Computed values

BaMnCO3F2 in P63/m, #176, N_O, 1 out of 18 / r2SCAN+rVV10 (remark: doubtful) / theoretical largest gap near EF 1.943 eV
MgCd7Te8 in I-42m, #121 / DFT (r2SCAN) / theoretical largest gap near EF 1.385 eV / theoretical energy gap between occupied and unoccupied states 1.385 eV
In3Ga5P7As in Pmm2, #25, Pb_Ga (site 4 of 5), 1 out of 10 / DFT (PBEsol) / theoretical largest gap near EF 0.215 eV / theoretical energy gap between occupied and unoccupied states 0.000 eV
vacancy-ordered double perovskite rubidium hexachlorostannate(IV), K substituting for Rb, 1/8 substitution / HSE06@PBE / theoretical largest gap near EF 3.843 eV / theoretical energy gap between occupied and unoccupied states 3.843 eV [lab value: undoped Rb2SnCl6 (Fm-3m): optical gap = 4.42 eV (powder, diffuse reflectance)]
Cs2NbSBr5 in I4mm, #107, O_S, 1 out of 4 / DFT (r2SCAN) / theoretical largest gap near EF 1.627 eV / theoretical energy gap between occupied and unoccupied states 1.627 eV
AgHg2GaSe4 in I-42m, #121, Tl_Hg, 1 out of 8 / hybrid DFT (HSE06) / theoretical largest gap near EF 0.262 eV / theoretical energy gap between occupied and unoccupied states 0.000 eV
Hf3SnO8 in P2, #3 / r2SCANh / theoretical largest gap near EF 5.313 eV / theoretical energy gap between occupied and unoccupied states 5.313 eV
3R β-CuCNS in R3m, Ge substituting for N, 1 in 13 / hybrid DFT (HSE06) / theoretical largest gap near EF 1.743 eV / net spin magnetization integrated over the cell 1 Bohr magnetons / highest spin moment of any atom 0.165 Bohr magnetons [lab value: undoped CuCNS (beta, hexagonal (rhombohedral), R3m): band gap = 3.6 eV (powder, UV-visible absorption)]